DFT results

Within PET-MAD-S 1.6 (machine-learned potential), Rb2PdSSe (C2/m) (C2/m order with 50% unlike pairs) is found to have a speed of sound (shear waves, polycrystal) of 1.913 km s⁻¹ and a Debye characteristic temperature from elastic data of 209.4 K.
CaAuBi (P63mc) (+1.5% biaxial strain in the (0001) plane) was studied in r2SCAN meta-GGA, where its density of states N(E) averaged over approximately EF ± 0.2 eV equals 0.093 states/eV per atom, its strain energy equals 4.850 meV atom⁻¹ and its mean in-plane stress (negative in compression) equals 1.938 GPa.
L10 FePt (#123) was studied in LDA+SOC (remark: not the ground state), where its total magnetic moment per atom equals 0.0 μB/atom. Experiment gives FePt (P4/mmm) a net moment of 1.7 μB/atom.
orthorhombic Au₅Cr (#65) was studied in DFT (PBEsol), where its distance from Au to its farthest first-shell neighbor equals 2.952 Å.
Within r2SCAN meta-GGA, monoclinic Cd₅S₅SeSn (#8) (at the lattice parameters of Cd₅ZnS₅Se) is found to have a calculated band gap of 1.5 eV.
IrGe (Pnma) was studied in RPA@r2SCAN, where its ΔEf equals -0.3 eV atom⁻¹. As measured, it has a formation enthalpy of -66.21 kJ/mol (direct synthesis calorimetry).
triclinic C₆H₈Al₂O₄ (#2) (+2% strain applied along the [001] axis) was studied in evGW@r2SCAN, where its calculated band gap equals 5.5 eV.
Within r2SCAN meta-GGA, monoclinic Al₂GeS₄ (#12) is found to have a volumetric mass density of 3.166 g/cc, a mean nearest-neighbour distance of 2.419 Å, a lattice parameter a of 13.59 Å, a b-axis lattice constant of 3.565 Å, a c of 6.019 Å and an angle between the a and c axes of the conventional cell of 113.6 °.
Within r2SCAN meta-GGA, Na2MgI4 (Cmmm) is found to have a ΔEf of -1.5 eV atom⁻¹.
rhombohedral BaCaClP (#160) was studied in DFT (PBEsol), where its elastic stiffness constant C13 equals 21.93 GPa, its elastic stiffness constant C33 equals 47.26 GPa, its elastic stiffness constant C44 equals 16.14 GPa, its Poisson's ratio (Voigt–Reuss–Hill average) equals 0.288, its polycrystalline longitudinal elastic wave velocity vl equals 4.004 km s⁻¹ and its speed of sound (shear waves, polycrystal) equals 2.184 km s⁻¹.
trigonal Ag₃IrPt₆ (#156) was studied in vdW-DF-cx (remark: doubtful), where its density of states N(E) averaged over approximately EF ± 0.2 eV equals 1.048 states/eV per atom.
Within HSE03, Mg2RhAl3 (R-3m) (at 15 GPa) is found to have an atomic volume of 15 Å^3/atom.
Within r2SCAN+rVV10, tetragonal Ag₂Cs₃I (#123) (+3% strain along the [100] axis, no transverse cell relaxation) is found to have a calculated minimum vertical band gap of 1.278 eV.
Within r2SCAN meta-GGA, Mn4Se2STe (I-42m) (on the lattice of Zn4Se2STe) is found to have a density of states N(E) averaged over approximately EF ± 0.2 eV of 0.180 states/eV per atom, a spin polarization near the Fermi level of -56.30 % and a highest spin magnetic moment among all atomic sites of 4.419 Bohr magnetons.
Within r2SCAN+D4, tetragonal Na₅O₄PTe (#129) is found to have a lowest optical phonon frequency at Γ (imaginary shown as negative) of 17.11 cm^-1, an average electronic part of the relative permittivity of 2.780, a zero-frequency electronic refractive index (directional average) of 1.667 and a linear birefringence (e-ray index minus o-ray index) of -0.009.
TaVPd (P4mm) (at 1.5 GPa) was studied in r2SCAN meta-GGA, where its calculated band gap equals 0.0 eV.